Calculated properties

Zr substituting for Ta in Ta2Co (I4/mcm) (1 in 16) was studied in TM (remark: doubtful: it includes the strain energy of another functional's geometry), where its substitution energy E_sub equals 0.30 eV.

A neutral vacant indium site (next to 1 Ga, 7 In and 5 Mg) in Mg6In8Ga (R-3) (pure-element reservoirs, 30-atom supercell) was studied in PET-OMat-S (machine-learned potential), where its E_form equals 0.31 eV.

Experimentally, undoped Cu2CdSnSe4 (I-42m) has a band gap of 0.98 eV. Mn substituting for Cu in stannite Cu2CdSnSe4 (I-42m) (1 in 10) was studied in HISS (remark: doubtful: the moment doesn't fit the electron count, so bands are partly filled on this k-mesh), where its calculated maximum bandgap in the neighbourhood of the Fermi energy equals 1.042 eV, its calculated ε(lowest unoccupied) − ε(highest occupied) equals 0.000 eV, its net magnetic moment of the simulation cell (spin only) equals 4.75 μB and its maximum atom-resolved spin moment equals 4.584 μB.

BaCaGa6SiGe (Amm2) was studied in PET-OMat-S (machine-learned potential), where its incompressibility equals 50 GPa.

ordered Mg0.5Zn0.5Se (Cm) (+0.8% biaxial strain in the (10-10) plane ({211} of the parent cubic lattice)) was studied in N12, where its calculated maximum bandgap in the neighbourhood of the Fermi energy equals 1.699 eV and its calculated ε(lowest unoccupied) − ε(highest occupied) equals 1.699 eV.

Within HSEsol, the (010) surface of Ga2S2Te (Cc) (10.4 Å film) is found to have a conduction band minimum below the vacuum level of 4.35 eV.

CaHgSn(10-10) (P6_3mc) (thickness t = 8.3 Å) was studied in LDA, where its work function Φ equals 4.27 eV.

A chlorine substitutional on sulfur (next to 1 Sn and 2 Ti) in a sheet of Hf2Ti2SnS10 (1/30 substitution) was studied in PET-MAD-S 1.6 (machine-learned potential), where its substitution energy E_sub equals -1.28 eV.

Mg2Pd2In3 (C2/m) was studied in SCAN+rVV10 (remark: doubtful: it includes the strain energy of another functional's geometry), where its formation energy per atom equals -0.51 eV atom⁻¹.

A neutral vacant tellurium site (site 4 of 7) in Zr3TiSeTe7 (P3m1) (supercell size: 36 atoms) was studied in r2SCAN+D3(BJ), where its mean outward relaxation of the nearest neighbours around the defect equals 0.287 Å and its greatest distance moved by any host atom equals 0.317 Å.

Within r²SCAN, HfRhSi(1 0 0) (Pnma) (thickness t = 12.9 Å) is found to have an average nearest-neighbor distance of 2.493 Å, a slab thickness between the outermost nuclei of 12.21 Å and a minimum distance between any two atoms of 2.348 Å.

Within GGA-PBEsol, V substituting for Ge (site 2 of 2) in Ge3N4 (P31c) (1 in 12) is found to have a net magnetic moment of the simulation cell (spin only) of 1 μB and a maximum atom-resolved spin moment of 0.735 μB.

BaNaSeF (P4/nmm) was studied in PBEsol+D3(BJ), where its calculated E_gap equals 2.67 eV.

Within GGA-PBEsol, the (110) surface of MgVO3 (Cmcm) (14.0 Å film) is found to have an ionization energy of 3.88 eV.

A (001) film of HfGe (about 10 Å thick, with Pb for the outermost Ge) was studied in MS-B86bl, where its average DOS within approximately ±0.2 eV of the Fermi level equals 0.600 states/eV per atom.

Within MS0, the (110) surface of GaAlSb2 (I-42d) (17.4 Å film) is found to have a calculated E_gap of 0.85 eV.